Task: estimate the DFT (r2SCAN) result for IrCu in P-6m2 (ε_biax = +2.25% in the (0001) plane, all other strains zero).
Answer: density of states within about 0.2 eV of the Fermi level 1.254 states/eV per atom, mean Fermi velocity 2.856 10⁵ m/s, energy relative to the unstrained cell 24.81 meV/atom and mean in-plane stress, positive in tension 12.57 GPa

Task: estimate the DFT-PBEsol result for AlB2-type NbB2 in P6/mmm (biaxially strained by -2.4% in the (0001) plane).
Answer: density of states within about 0.2 eV of the Fermi level 0.346 states/eV per atom, mean Fermi velocity 8.444 10⁵ m/s, energy relative to the unstrained cell 19.76 meV/atom and mean in-plane stress, positive in tension -14.22 GPa

Task: estimate the r2SCAN+rVV10 result for HfTlAlP2 in P-4m2 (remark: doubtful: it includes the strain energy of another functional's geometry).
Answer: formation energy -0.26 eV per atom

Q: What does DFT (r2SCAN) give for zinc-blende SiGe in F-43m (+2.4% biaxial strain in the (110) plane)?
A: The lowest optical phonon at the zone centre (negative if imaginary) is 394.3 cm⁻¹.

Q: What does DFT-PBE give for body-centered cubic Ta?
A: The density of states within about 0.2 eV of the Fermi level is 1.351 states/eV per atom, the mean Fermi velocity is 5.872 10⁵ m/s, the shear modulus (Hill average) is 65.30 GPa, the Young's modulus (Hill average) is 176.3 GPa, the elastic constant C11 is 264.8 GPa and the elastic constant C12 is 161.7 GPa.
When it is measured, the shear modulus is 69.2 GPa (bcc, polycrystal, 298 K), the Young's modulus is 186 GPa (bulk), the C11 is 261 GPa (cubic, single crystal, 298 K, adiabatic) and the C12 is 158 GPa (bcc, single crystal).

Q: What does PET-OMat-S (machine-learned potential) give for CaFe2P2 in I4/mmm?
A: The volume is 14.4 Å³ per atom.
In experiments on it, the volume is 14.84 Å³/atom (diffraction).

Q: What does MACE-MPA-0 (machine-learned potential) give for Cs4SnO4 in C2/c?
A: The volume is 27.4 Å³ per atom.
Experiment gives Cs4SnO4 (P21/c) a volume of 25.88 Å³/atom (diffraction).

Q: What does optB88-vdW give for MnCoNi6 in P4/mmm?
A: The net magnetic moment is 1.09 μB per atom.

Q: What does hybrid DFT (HSE06) give for alpha-Si3N4 in P31c?
A: The computed smallest direct gap is 6.170 eV.
Measurements on it find an optical gap of 5.6 eV (powder, diffuse reflectance edge).

Q: What does HSE06@PBE give for wurtzite BeTe in P63mc?
A: The computed smallest direct gap is 3.558 eV.
Measurements on BeTe (zinc blende, F-43m) find a smallest direct gap of 4.1 eV (300 K, optical reflection).

Q: What does DFT-PBE give for Ba2PbSnO6 in C2/m?
A: The formation energy is -1.93 eV per atom.

Task: estimate the PBE+D3(BJ) result for SnSSe in C2/m.
Answer: lattice constant a 13.47 Å, lattice constant b 3.759 Å, lattice constant c 6.492 Å, density 5.285 g/cm³, mean distance to the nearest neighbour 2.628 Å and β of the conventional cell 118.6 °

Task: estimate the DFT-PBEsol result for MgNb2O5 in Cmcm (keeping the MgTi2O5 lattice).
Answer: mean distance to the nearest neighbour 1.922 Å and mean distance from the Nb site to its 6 nearest neighbours 2.032 Å

Q: What does DFT-PBE give for InGaS3 in P6_3/mmc?
A: The formation energy is -0.46 eV per atom.

Q: What does hybrid DFT (HSE06) give for CoCd3O4 in Pm?
A: The largest spin moment on one atom is 2.439 μB.

Q: What does PET-MAD-S 1.6+D3(BJ) (machine-learned potential) give for InTe in P6_3/mmc?
A: The volume is 35.4 Å³ per atom.
Measurements on InTe (Fm-3m) find a volume of 29.22 Å³/atom (diffraction).

Task: estimate the DFT (LDA) result for RuFe3Si4 in R3.
Answer: lattice constant a 6.309 Å, lattice constant c 7.752 Å, density 7.103 g/cm³ and mean distance to the nearest neighbour 2.274 Å

Q: What does rVV10 give for ordered Rb0.5K0.5AlH4 in Cmmm?
A: The formation energy is -0.25 eV per atom.

Task: estimate the DFT (r2SCAN) result for RbCdF3 in Pm-3m (-2.25% biaxial strain in the (110) plane) (remark: doubtful).
Answer: hole mass (harmonic mean over directions) 0.992 m_e

Q: What does DFT-PBEsol give for In3As2Sb in P1 (remark: doubtful: it relaxed to a cell whose proportions differ from the given one's by over 8%)?
A: The formation energy is -0.14 eV per atom.

Task: estimate the MACE-MPA-0 (machine-learned potential) result for omeiite (OsAs2) in Pnnm.
Answer: lowest optical phonon at the zone centre (negative if imaginary) 116.3 cm⁻¹

Q: What does r2SCAN+rVV10 give for β-Ge3N4?
A: The formation energy is -0.23 eV per atom.
As measured, Ge3N4 (phase not stated) has a formation enthalpy of -63 kJ/mol.

Task: estimate the SCAN result for AlAs (+1.2% strain applied along the [001] axis).
Answer: mean electron effective mass 0.32 electron masses
As measured, unstrained AlAs (F-43m) has an electron mass of 0.71 m_e (density-of-states, X minimum).

Q: What does MACE-MPA-0 (machine-learned potential) give for TiSi3C4 in P-4m2?
A: The elastic constant C44 is 119.2 GPa, the Poisson's ratio (Hill average) is 0.286, the longitudinal speed of sound in a polycrystal is 9.514 km/s, the transverse speed of sound in a polycrystal is 5.209 km/s and the elastic Debye temperature is 772.4 K.

Q: What does DFT-PBE give for Sn4Se3S in Pm-3m (+1.2% biaxial strain in the (111) plane)?
A: The lattice constant a is 6.031 Å, the density is 5.633 g/cm³, the mean distance to the nearest neighbour is 3.015 Å, the shortest distance from S to its first shell of neighbours is 3.015 Å, the longest distance from S to its first shell of neighbours is 3.015 Å and the strain normal to the (111) plane is -1.126 %.

Task: estimate the DFT (LDA) result for NaCl-type SrS.
Answer: shear modulus (Hill average) 36.71 GPa, Young's modulus (Hill average) 91.03 GPa, elastic constant C11 136.4 GPa, elastic constant C12 19.28 GPa and elastic constant C44 26.60 GPa

Q: What does PET-MAD-S 1.6 (machine-learned potential) give for 2H-AlP?
A: The shear modulus (Hill average) is 48.26 GPa, the Young's modulus (Hill average) is 121.0 GPa, the elastic constant C11 is 152.3 GPa, the elastic constant C12 is 54.38 GPa, the elastic constant C13 is 36.69 GPa and the elastic constant C33 is 175.6 GPa.

Q: What does DFT-PBEsol give for Sr2TiSnO6 in P4/mcc?
A: The energy relative to the I4/m order is 8.106 meV/atom.

Q: What does SevenNet-0 (machine-learned potential) give for Cs2LiAsBr6 in P4/mmm?
A: The bulk modulus is 17 GPa.

Task: estimate the DFT-PBEsol result for PdCoNi6 in P4/mmm.
Answer: density 9.791 g/cm³, mean distance to the nearest neighbour 2.450 Å, lattice constant a 3.533 Å, lattice constant c 7.031 Å and mean distance from the Pd site to its 12 nearest neighbours 2.534 Å

Task: estimate the DFT (LDA) result for AlB3N2As2 in Pmm2 (P = 4 GPa).
Answer: computed smallest direct gap 0.719 eV

Task: estimate the DFT (LDA) result for LaSe in Fm-3m (keeping the LaS lattice).
Answer: bulk modulus 131 GPa
In experiments on unstrained LaSe (Fm-3m), the bulk modulus is 74 GPa.